| Compound | Symmetry | System | Method | Remark | Result | observed |
|---|---|---|---|---|---|---|
| trigonal YScCu$_2$O$_4$ | P$\bar{3}$m1 | - | SevenNet-l3i5 (machine-learned potential) | - | stiffness matrix element C44 12.54 GPa; Poisson's ratio (Voigt–Reuss–Hill average) 0.376 | - |
| L21 MnCo$_2$Al | - | - | HSE12 | - | net magnetization 1.89 Bohr magnetons per atom | saturation moment per atom = 1 μB |
| orthorhombic TaTi$_2$C | Cmmm | - | MS2 | doubtful: it includes the strain energy of another functional's geometry | formation enthalpy -0.39 eV/atom | - |
| antiperovskite Ca3SnO | Pm-3m | +1.5% uniaxial strain along [111] | HSE12s | - | volume 22.8 Å3/atom | unstrained Ca3SnO (Pm-3m): volume = 22.59 Å³/atom (diffraction) |
| ScAsO4 | P21/c | - | r²SCAN | - | a-axis lattice constant 5.442 angstrom; b 4.577 angstrom; c 5.336 angstrom; ρ$_{calc}$ 4.883 g cm⁻³; average nearest-neighbour interatomic distance 1.859 angstrom; lattice parameter β (conventional cell) 109.8 deg | - |
| hexagonal V$_3$GaC$_2$ | P6$_3$/mmc | - | HSE06 | doubtful: it includes the strain energy of another functional's geometry | formation enthalpy -0.66 eV/atom | - |
| orthorhombic YHfNO$_2$ | I2$_1$2$_1$2$_1$ | external pressure of 20 GPa | HSE06 | - | calculated direct gap E$_g$,dir 4.329 eV; orientationally averaged effective hole mass (harmonic average) 0.980 mₑ | - |
| monoclinic C$_4$Te$_6$ | P2$_1$/c | external pressure of 8 GPa | LDA | - | volume 19.7 Å3/atom | - |